[r²SCAN] CuCd2GaSe4 [I-42m, tetragonal]: V/N = 25 Å3/atom
[r2SCAN+rVV10] C54 TiGe2 [Fddd]: V/N = 16 Å3/atom [experiment: volume = 15.97 Å³/atom (diffraction)]
[r²SCAN] Li2NiGa [F-43m]: V/N = 12 Å3/atom
[GGA-PBEsol] BaLa2Ru [Pmmn]: V/N = 36 Å3/atom
[r²SCAN] Na3TcN3 [P21/c, monoclinic]: V/N = 15 Å3/atom
[HSE] Li2NiSnO4 [P2/m, monoclinic]: V/N = 10 Å3/atom
[r²SCAN] TlAl7Te16O44 [P1, triclinic]: V/N = 15 Å3/atom
[r²SCAN] Ca7Zr8Ge(BO3)16 [R3, rhombohedral]: V/N = 11 Å3/atom
[r²SCAN] La2Rh4In3 [Cmce, orthorhombic]: V/N = 21 Å3/atom
[r²SCAN] Sc5O7 [C2/m, monoclinic]: V/N = 11 Å3/atom
[GGA-PBEsol] Ba7AlTa16O48 [P1, triclinic]: V/N = 15 Å3/atom
[r²SCAN] Pd3Hg [I4/mmm, tetragonal]: V/N = 16 Å3/atom
[r²SCAN] Cr47GeC48 [P-62m, hexagonal], no spin: V/N = 8 Å3/atom
[r²SCAN] ErPd3Zn2 [P-3m1]: V/N = 16 Å3/atom
[r²SCAN] La3YSc4O12 [Pm, monoclinic]: V/N = 13 Å3/atom
[r²SCAN] ErCuW2O8 [P-1, triclinic]: V/N = 13 Å3/atom